Simulation summary

Al2B5N6P (space group R3m), ε_biax = -1.5% in the (0001) plane by PBEsol (remark: without LO-TO splitting) → top zone-centre optical mode 1190 cm^-1
Rb2NaTa3O9 (space group P-3m1) by MACE-MPA-0+D3(BJ) (machine-learned potential) → elastic stiffness constant C44 133.2 GPa, Poisson's ratio (Voigt–Reuss–Hill average) 0.240, isotropic aggregate VP 6.755 km/s, transverse wave speed cT in a polycrystalline solid 3.949 km/s, θD from elastic constants 554.2 K
BaSrMgMoO6 (space group F-43m) by HSE06 → theoretical minimum vertical band gap 3.601 eV, arithmetic mean of the Voigt and Reuss shear moduli 83.93 GPa, Young's modulus E in the Hill approximation 209.2 GPa, elastic stiffness constant C11 230.8 GPa, elastic stiffness constant C12 90.81 GPa, elastic stiffness constant C44 94.74 GPa
MgGaAl (space group I4mm) by PBEsol → lowest optical-branch frequency at the BZ center (negative for an imaginary mode) 122.8 cm^-1, phonon-limited basal-plane resistivity at 300 K 8.399 μΩ·cm, c-axis resistivity due to electron-phonon scattering at 300 K 11.53 μΩ·cm, e-ph coupling constant 0.789, electronic MFP λe (T = 300 K) 7.886 nm
cubic ReO3 (space group Pm-3m) by LDA → V/N 13.2 Å3/atom [experiment: volume = 13.02 Å³/atom (diffraction)]
RbSrSbCl6 (space group P312) by PET-OMAD-S+D3(BJ) (machine-learned potential) (remark: doubtful: it relaxed to a cell whose proportions differ from the given one's by over 8%) → E_f -1.77 eV/atom
Ta2ZrV2N5 (space group P3m1) by HSE06 → E_f -1.21 eV/atom
TiCu (space group Pmma) by MACE-MPA-0 (machine-learned potential) → arithmetic mean of the Voigt and Reuss shear moduli 29.76 GPa, Young's modulus E in the Hill approximation 82.49 GPa, Poisson's ratio (Voigt–Reuss–Hill average) 0.386, isotropic aggregate VP 4.997 km/s, transverse wave speed cT in a polycrystalline solid 2.153 km/s, θD from elastic constants 297.6 K [experiment: Cu0.5Ti0.5 (alloy, amorphous): Debye temperature = 326 K (calorimetric, melt-spun ribbon, from low-temperature T^3 term, pulse calorimetry); TiCu (amorphous): Young's modulus = 96.7 GPa (293 K), Poisson's ratio = 0.36 (293 K)]
Mg2Si (space group Fm-3m), +3% biaxial strain in the (110) plane by PBEsol → strain energy per atom 14.57 meV atom⁻¹, mean in-plane stress (negative in compression) 3.471 GPa
CuPt-type InAlP2, ε_biax = -3% in the (0001) plane by DSH → theoretical minimum vertical band gap 2.391 eV [experiment: Al0.5In0.5P (alloy, F-43m): smallest direct gap = 2.61 eV (film, 6e+17 carriers per cm³, p-type cladding layer in laser structure, photoreflectance)]
BaPtCd3 (space group I4mm) by r2SCAN → calculated density 8.551 g/cc, mean nearest-neighbor separation 2.908 Å, lattice parameter a 4.547 Å, average first-shell bond length around the Cd site 2.871 Å
AgCuTl2S4 (space group I-42m) by HISS → V/N 23.5 Å3/atom